LDA gives ilmenite NaO₃Sb a volume of 12.8 Å³/atom. Experimentally, NaO3Sb (R-3) has a volume of 12.92 Å³/atom (diffraction).
PET-OMat-S (machine-learned potential) predicts that Cd₃Sc [P6₃/mmc] has a volume of 21.7 Å³/atom. In experiments on it, the volume is 21.05 Å³/atom (diffraction).